Computed values

Formula & Symmetry & Case & Functional & Remark & Result & observed \\
\hline
CaMgS2 & R-3m & temperature: 300 & Boltzmann equation in PET-MAD, on a structure that the potential relaxed and DFT didn't & - & mean lattice thermal conductivity at 300 K by the Boltzmann equation in a learned potential 9.52 W/(m K); lattice thermal conductivity in its best direction at 300 K by the Boltzmann equation in a learned potential 10.67 W/(m K); lattice thermal conductivity in its worst direction at 300 K by the Boltzmann equation in a learned potential 8.95 W/(m K); ratio of the best direction's lattice thermal conductivity to the worst's at 300 K by the Boltzmann equation in a learned potential 1.19; mean lattice thermal conductivity with one isotope of each element at 300 K by the Boltzmann equation in a learned potential 9.89 W/(m K); mean width of the phonons, as a share of their frequency, at 300 K by the Boltzmann equation in a learned potential 1.36 % & - \\
Ir2Si & Fm-3m & - & r2SCAN & - & shear modulus 68 GPa; Young's modulus 188 GPa & - \\
AgNi2PdO4 & C2/m & - & r2SCAN & - & largest atomic moment 0.93 μB; magnetisation 0.00 T; size of the spin polarisation at Fermi level 0.00 %; lead of parallel spins over the best other order -17 meV per magnetic atom & - \\
K3AgAl4O8 & P21/c & - & r²SCAN+rVV10 & - & free path beyond which half of the heat is carried at 300 K by the Boltzmann equation in r2SCAN 1.8 nm; share of the heat-carrying phonons' scattering that is by four-phonon collisions at 300 K by the Boltzmann equation in r2SCAN 13.8 % & - \\
Co4Ga2O9 & P-3c1 & - & r2SCAN & - & bulk modulus 260 GPa & - \\
Lu3As2Se & Immm & - & r2SCAN & - & energy of formation -1.8 eV/atom & - \\
La2Pd3Si5 & Ibam & - & r2SCAN & - & volume 18 Å³/atom & - \\
MgNbO3 & R3c & - & r2SCAN & - & width of the clear window above the lowest plasmon 2.79 eV; width of the hyperbolic range of photon energy 0.09 eV; chroma C* 40; lightness L* 25; redness a* 38; yellowness b* -13 & - \\
rock salt TbTe & - & - & r²SCAN+rVV10 & - & density 8.24 g/cm³; energy above competing phases 33 meV/atom; states at Fermi level 0.53 per eV per atom & - \\
Nb2MoGe2 & P4/mbm & - & r²SCAN with the coupling to phonons & - & Sommerfeld coefficient γ in r2SCAN 11.82 mJ/(mol K²) & - \\
scheelite-type AgReO4 & - & - & r²SCAN+rVV10 & - & volume 13 Å³/atom & volume 14.18 Å³/atom (297 K, diffraction) \\
Y3C & Immm & (015) surface & r²SCAN+rVV10 & - & work function 3.4 eV & - \\
CoPtO2 delafossite & - & gap: HSE06 & an index that was given by hand & with an index that was given by hand & mask's difference in best focus between two pitches 6.6 nm; contrast of the mask's dense lines 97.0 %; film's refractive index n at 193 nm 1.62; film's extinction coefficient k at 193 nm 1.54 & - \\
cubic perovskite BaNbO3 & Pm-3m & (100) surface & r2SCAN & - & surface energy 1.3 J/m2 & - \\
Lu5Ir3 & P63/mcm & (10-10) surface & r2SCAN & - & surface energy 1.4 J/m2 & - \\
Ti4WN5 & I4/m & - & r2SCAN & - & net moment 0.0 μB/atom & - \\